Calculated properties

monoclinic InGa3O6 (space group Cm), start: r²SCAN, carriers: both
functional: G₀W₀@r²SCAN, with spin-orbit coupling where it matters, averaged at 300 K, over all directions
mean effective mass of conduction electrons from one-shot GW: 0.26 m0
direction-averaged hole mass from G0W0: 1.85 m0

monoclinic Ti5WC6 (space group C2/m)
functional: r2SCAN meta-GGA
mass density: 6.77 g/cc
ΔE vs. competing phases: -8 meV atom⁻¹
cohesive energy per atom: 7.29 eV atom⁻¹
D(EF): 0.28 per eV per atom

HfNbSn (space group Cmce)
functional: r2SCAN meta-GGA
net magnetic moment μ: 0.00 μB per atom

orthorhombic CsVWO6 (space group Imma)
functional: r2SCAN meta-GGA
net magnetic moment μ: 0.00 μB per atom

trigonal Ce3P2Te (space group P-3m1)
functional: r2SCAN meta-GGA
bulk modulus B: 64 GPa

orthorhombic Sr2CuGeSi2 (space group Fmmm)
functional: r2SCAN meta-GGA
net magnetic moment μ: 0.00 μB per atom

trigonal Gd2O2(CN2) (space group P-3m1)
functional: an estimate of Ce³⁺'s light (PBEsol ΔSCF and a learned potential's force constants)
Ce(III) luminescence Stokes shift (est.): 0.22 eV
est. emission FWHM per band (Ce³⁺ doublet, 300 K): 192 meV

tetragonal LuTi7V16O32 (space group I-42m)
functional: r²SCAN+U
remark: the magnetic order is undecided
net magnetic moment μ: 0.00 μB per atom